With r2SCAN meta-GGA, we obtain for LiNi4CuSi2 (space group P4/mmm) a shear modulus of 55 GPa and an E-modulus of 151 GPa.
Calculations on Ni9Ga7 (space group Pm-3m) with r2SCAN meta-GGA yield a shear modulus of 43 GPa and an E-modulus of 120 GPa.
Calculations on HgTlAs (space group Pnma) with r2SCAN+rVV10 yield a shear modulus of 15 GPa and an E-modulus of 42 GPa.
With r2SCAN meta-GGA, we obtain for RuPdGa2 (space group Fm-3m) a shear modulus of 64 GPa and an E-modulus of 173 GPa.
Calculations on HfCuGe (space group I4/mmm) with r2SCAN meta-GGA yield a shear modulus of 87 GPa and an E-modulus of 218 GPa.
Calculations on CsScF4 (space group P4/mmm) with r2SCAN meta-GGA yield a shear modulus of 21 GPa and an E-modulus of 54 GPa.
Calculations on YAu6In (space group P4/mmm) with DFT (PBE) yield a shear modulus of 15.5 GPa and an E-modulus of 44 GPa.
In experiments on EuAgSb (P63/mmc), the shear modulus is 30.4 GPa (hexagonal, Ag site fully occupied, ceramic, ultrasonic sound velocities) and the Young's modulus is 75.5 GPa (hexagonal, Ag site fully occupied, ceramic, ultrasonic sound velocities). Calculations on EuAgSb (space group P6_3/mmc) with r2SCAN meta-GGA yield a shear modulus of 31 GPa and an E-modulus of 76 GPa.
Calculations on NaAl2OF5 (space group P4/mmm) with r2SCAN meta-GGA yield a shear modulus of 86 GPa and an E-modulus of 212 GPa.
With r2SCAN meta-GGA, we obtain for TiPt2Be (space group P63/mmc) a shear modulus of 50 GPa and an E-modulus of 139 GPa.
Calculations on Cs2TlAgF6 (space group Fm-3m) with r2SCAN meta-GGA yield a shear modulus of 15 GPa and an E-modulus of 42 GPa.
Experiment gives GeO2 (amorphous) a shear modulus of 18 GPa. Experiment gives GeO2 (amorphous, vitreous) a Young's modulus of 43.3 GPa (298 K). With r2SCAN meta-GGA, we obtain for α-PbO2-type GeO2 (space group Pbcn) a shear modulus of 148 GPa and an E-modulus of 375 GPa.